Calculated properties

Experiment gives K2Te (Fm-3m) at ambient pressure a volume of 45.15 Å³/atom (diffraction). PET-OMAD-S (machine-learned potential) gives antifluorite K₂Te (under 4 GPa pressure) a cell volume per atom of 36.5 A^3/atom.
In the lab, Ga2PAs (alloy, F-43m) shows a band gap of 2.0 eV (300 K). mBJ gives CuPt-ordered Ga₂PAs a calculated band-gap energy of 1.75 eV.
r2SCAN+D3(BJ)-ATM predicts that SrCaTi₂O₆ (I-42m) ((001) biaxial strain, ε = -3.6%) (remark: doubtful) has a conduction-band effective mass of 0.97 m₀.
rigid-ion Morse (force field) predicts that Sr₃ZrTi₂O₉ (P4/mmm) has a C44 of 99.67 GPa.